First-principles data

| crystal | symmetry | case | theory | remark | result | experiment |
|---|---|---|---|---|---|---|
| MgPtSc | I4mm, No. 107 | - | HSE06 hybrid DFT | - | Debye temperature from elastic wave velocities 293.3 K | - |
| ScIr2CuB2 | Cmmm | - | DFT-LDA | - | average DOS within approximately ±0.2 eV of the Fermi level 0.515 states/eV per atom | - |
| InAgZn | P-6m2 | - | HSE06 hybrid DFT | - | average DOS within approximately ±0.2 eV of the Fermi level 0.237 states/eV per atom; average v_F 12.51 10⁵ m/s; elastic tensor component C11 99.71 GPa; elastic tensor component C12 60.37 GPa; elastic tensor component C13 38.03 GPa; elastic tensor component C33 68.11 GPa | - |
| CdHgTe2 | R3m | - | DFT-LDA | - | atomic volume 33.4 A^3/atom | - |
| NbW4TiC6 | P-6m2 | - | r2SCAN meta-GGA | - | net magnetization 0.04 μB/atom | - |
| InKSe2 | P-3m1, No. 164 | - | vdW-DF3-opt1 | - | lowest zone-centre optic mode frequency (negative when imaginary) 90.06 cm-1 | - |
| Cl3H4NPb | R3, No. 146 | under an applied pressure of 4 GPa | MS0 | - | calculated band gap 2.58 eV | - |
| Ga3Nb | I4/mmm, No. 139 | +0.8% [001] uniaxial strain | HSE06 hybrid DFT | - | average DOS within approximately ±0.2 eV of the Fermi level 0.101 states/eV per atom; E(ε) − E(0) 0.836 meV/atom; tension-positive uniaxial stress 2.119 GPa | - |
| AlO6Sr2Ta | I4/m, No. 87 | - | HSE06 hybrid DFT | doubtful | hole effective mass m_h* harmonically averaged over directions 1.106 m_e | - |
| Ni2Si3 | P6_3/mmc, No. 194 | - | r2SCAN meta-GGA | - | ρ_ab (phonon-limited, 300 K) 8.240 micro-ohm cm; e-ph resistivity at 300 K (I ∥ c) 16.62 micro-ohm cm; λ_ep 0.392; electron mean free path λ (300 K) 11.21 nm | - |
| MgO4Zn3 | P-4m2, No. 115 | under biaxial strain of +2% in the (001) plane | rigid-ion Morse (force field) | - | atomic volume 11.8 A^3/atom | - |
| Al2GaInN4 | Amm2, No. 38 | under biaxial strain of -0.5% in the (001) plane | DFT-LDA | - | calculated min. direct gap 1.726 eV | - |
| YMoO3 | Pnma | - | HSE06 hybrid DFT | not the ground state | net magnetization 0.60 μB/atom | - |
| W5Al | Cmmm | - | HSE06 hybrid DFT | - | average DOS within approximately ±0.2 eV of the Fermi level 0.634 states/eV per atom | - |
| AlGaNb2Sb2 | P-4m2, No. 115 | - | r2SCAN meta-GGA | - | calculated density 7.493 g/cm3; average nearest-neighbor distance 2.769 Å; unit cell dimension a 3.730 Å; cell length c 8.381 Å; mean distance d_avg of the 8 nearest atoms from the Al site 2.739 Å | - |
| N2OTaY | Pmc2_1, No. 26 | - | r2SCAN meta-GGA | - | calculated band gap 1.86 eV | N2OTaY (alloy, Pnma): band gap = 2.1 eV (diffuse reflectance) |
| Ag3AuSe2 | R32, No. 155 | - | r2SCAN meta-GGA | - | unit cell dimension a 7.377 Å; cell length c 8.516 Å; calculated density 8.422 g/cm3; average nearest-neighbor distance 2.641 Å; smallest first-neighbour distance of gold 2.476 Å; maximum first-shell Au–neighbour separation r_max 2.476 Å | Ag3AuSe2 (fischesserite, I4132): density = 9.1 g/cm³ (X-ray density) |
| Se2Si | P6_3mc, No. 186 | - | DFT-LDA | without LO-TO splitting | highest-frequency Γ mode without LO–TO splitting 486 cm-1 | Se2Si (bulk chain structure of edge-sharing tetrahedra, Ibam): highest zone-centre phonon = 515 cm⁻¹ (Raman) |
| Na2ScBO4 | I-4 | - | DFT (PBEsol) | - | elastic tensor component C13 70.07 GPa; elastic tensor component C33 81.95 GPa; elastic tensor component C44 51.46 GPa; Poisson's ratio from the Hill-averaged bulk and shear moduli 0.318; speed of sound (longitudinal, polycrystalline) 6.590 km/s; polycrystalline shear wave velocity 3.408 km/s | - |
| Pb2S3 | C2/m, No. 12 | - | rev-vdW-DF2 | - | atomic volume 27.2 A^3/atom | - |
| Ba2F2FeO2 | I4/mmm, No. 139 | constrained to the Sr2FeO2F2 lattice | HSE06 hybrid DFT | - | lowest zone-centre optic mode frequency (negative when imaginary) 103.3 cm-1 | - |
| GeIrPdSi | Pmn2_1, No. 31 | - | HISS+SOC | - | average DOS within approximately ±0.2 eV of the Fermi level 0.107 states/eV per atom | - |
| Al3NiPt4 | I4/mmm, No. 139 | - | HSEsol | - | calculated band gap 0.00 eV | - |
| Cu3NaS2 | P-3m1, No. 164 | - | PET-OMAD-S (machine-learned potential) | - | bulk modulus 23 GPa | - |